Calculations on Eu3Zn4Si4 in Immm, #71 with PBE+U yield a cell parameter a of 4.253 Å, a unit-cell parameter b of 4.369 Å and a unit-cell parameter c of 24.95 Å. With DFT (PBEsol), we obtain for PdGe in P6_3mc, #186 (same cell size and shape as PbGe) a density of states N(E) averaged over approximately E_F ± 0.2 eV of 0.588 states/eV per atom. Calculations on WSn2 in P6222 with PET-OMAD-S (machine-learned potential) yield a compression modulus of 146 GPa. Calculations on a 2D form of ZrS2 (uniaxial strain ε_xx = +0.75%, x ∥ shortest lattice vector) with DFT-LDA yield an average nearest-neighbor distance ⟨d_NN⟩ of 2.526 Å, a thickness t measured between outermost atomic centres of 2.870 Å, a distance from zirconium to the closest atom in its first coordination shell of 2.526 Å, a longest Zr bond length in the first coordination shell of 2.532 Å and a transverse in-plane strain ε_trans of -0.144 %. With DFT (PBEsol), we obtain for Cu3Mg2CdAs4 in P-42m, #111 (same cell size and shape as Cu3Mg2CdP4) a density of states N(E) averaged over approximately E_F ± 0.2 eV of 0.409 states/eV per atom. With PET-OMat-S+D3(BJ) (machine-learned potential), we obtain for tetragonal BiOCl in P4/nmm (at 4 GPa) (remark: without LO-TO splitting) a highest-frequency Γ mode without LO–TO splitting of 495 cm-1. Calculations on BaSrTi2O6 in P4/mmm, #123 with DFT (PBE) yield a CBM effective mass of 0.56 m0. With DFT (PBE), we obtain for cubic Laves phase NbCr2 (ε_biax = +2.4% in the (001) plane) a density of states N(E) averaged over approximately E_F ± 0.2 eV of 1.070 states/eV per atom. With r2SCAN+rVV10, we obtain for PdN6H12O4 in C2/m, #12 (ε_biax = +3.6% in the (001) plane) a cell parameter a of 10.67 Å, a unit-cell parameter b of 7.239 Å, a unit-cell parameter c of 5.837 Å, a density ρ of 2.156 g/cc, an average nearest-neighbor distance ⟨d_NN⟩ of 1.120 Å and a distance from hydrogen to the closest atom in its first coordination shell of 1.017 Å. With SevenNet-0 (machine-learned potential), we obtain for Co3PtSiGe in Pm a compression modulus of 184 GPa. Calculations on Li3VO4 in Pmn21 with DFT (PBEsol) yield a mean atomic volume of 10.5 Å3/atom. Experiment gives it a volume of 10.65 Å³/atom (diffraction). With DFT (PBEsol), we obtain for Mo5B6 in Cmmm, #65 (ε_biax = +1% in the (010) plane) a calculated band-gap energy of 0.00 eV. Calculations on CsRbF2 in P4/mmm with DFT (PBEsol) yield a mean atomic volume of 24.5 Å3/atom. With DFT (PBEsol), we obtain for FePt2Co in Pmmm, #47 a density ρ of 15.90 g/cc, an average nearest-neighbor distance ⟨d_NN⟩ of 2.637 Å, a cell parameter a of 2.672 Å, a unit-cell parameter b of 3.685 Å, a unit-cell parameter c of 5.357 Å and a ⟨d⟩ from the Co site to its 12 NNs of 2.648 Å. Calculations on Mn4NiZn5 in Cmmm, #65 (ε_biax = +2% in the (001) plane) with DFT (PBEsol) yield a density of states N(E) averaged over approximately E_F ± 0.2 eV of 0.655 states/eV per atom, a spin polarization near the Fermi level of -35.36 %, a largest local spin magnetic moment μ_spin of 2.788 μB, a strain energy of 1.101 meV per atom and an average of the two in-plane principal stresses (tension taken as positive) of 0.872 GPa. Calculations on CsCl-type HfRu with MACE-MPA-0 (machine-learned potential) yield a Voigt–Reuss–Hill shear modulus of 88.25 GPa, an aggregate Young's modulus Y (VRH) of 230.2 GPa, an elastic constant C11 of 344.6 GPa, an elastic constant C12 of 121.7 GPa, an elastic constant C44 of 75.45 GPa and a polycrystalline Poisson's ratio ν (Hill average) of 0.304. With SevenNet-l3i5 (machine-learned potential), we obtain for SiGeAs2O in P2_1, #4 (remark: doubtful: it relaxed to a cell whose proportions differ from the given one's by over 8%) a formation energy from the elements of -0.52 eV/atom. With GFN1-xTB (tight binding), we obtain for Pb6OTe5 in C2/m, #12 (ε_biax = -2.4% in the (001) plane) a mean atomic volume of 26.2 Å3/atom. With rSCAN, we obtain for argutite (GeO2) a CBM effective mass of 0.25 m0. Calculations on Ga3PNSb in P3m1, #156 with PET-OMAD-S (machine-learned potential) yield a lowest optical-branch frequency at the BZ center (negative for an imaginary mode) of 49.12 cm-1. With r2SCAN+rVV10, we obtain for GeS2 in P6_222, #180 a CBM effective mass of 0.21 m0. With r2SCAN meta-GGA, we obtain for Ru2IrCo in P3m1, #156 (ε_biax = +2% in the (0001) plane) a density of states N(E) averaged over approximately E_F ± 0.4 eV of 0.949 states/eV per atom, a spin polarization near the Fermi level of -15.05 % and a largest local spin magnetic moment μ_spin of 2.128 μB. With DFT (PBE), we obtain for NaLiNi2O4 in C2/m, #12 a longest Li bond length in the first coordination shell of 2.261 Å. Calculations on InGa2AlO6 in R3 with DFT (PBEsol) yield an elastic constant C33 of 314.3 GPa, an elastic constant C44 of 77.72 GPa, a polycrystalline Poisson's ratio ν (Hill average) of 0.309, a v_L (polycrystal) of 7.250 km s⁻¹, a speed of sound (shear waves, polycrystal) of 3.811 km s⁻¹ and a Debye temperature (elastic) of 585.9 K. Calculations on a 2D form of HfZr2S6 (in-plane uniaxial ε = +0.75%, ⊥ shortest lattice translation) with DFT (PBE) yield an ionization potential (IP) of 6.33 eV. Calculations on L12 PtFe3 with revPBE yield a density of states N(E) averaged over approximately E_F ± 0.2 eV of 1.109 states/eV per atom, an average Fermi velocity of 3.074 10⁵ m/s, a spin polarization near the Fermi level of -70.16 % and a largest local spin magnetic moment μ_spin of 2.841 μB. Measurements on it find an ordered moment of 2.7 μB (Cu3Au type, for Fe, 4.2 K, atomically ordered). With r2SCAN meta-GGA, we obtain for NiPt in P-6m2 (+3.6% uniaxial strain along [0001]) a mean atomic volume of 13.5 Å3/atom. With DFT (PBEsol), we obtain for B5N2P3 in Imm2, #44 (ε_biax = +2% in the (010) plane) a strain energy of 11.59 meV per atom and an average of the two in-plane principal stresses (tension taken as positive) of 10.03 GPa. With r2SCAN meta-GGA, we obtain for Sr3VO4F in I4/mcm, #140 a magnetic moment per atom of 0.22 μ_B/atom. With DFT (PBE), we obtain for Ni4AuCuSn2 in R-3m (-3.6% biaxial strain in the (10-10) plane, other dimensions held) an average nearest-neighbor distance ⟨d_NN⟩ of 2.497 Å, a distance from gold to the closest atom in its first coordination shell of 2.602 Å and a longest Au bond length in the first coordination shell of 3.037 Å. With DFT (PBEsol), we obtain for Cu3GaN in Pm-3m, #221 a calculated band-gap energy of 0.00 eV. With PET-MAD-S 1.6 (machine-learned potential), we obtain for LiAlPCl in P63mc a mean atomic volume of 23.0 Å3/atom.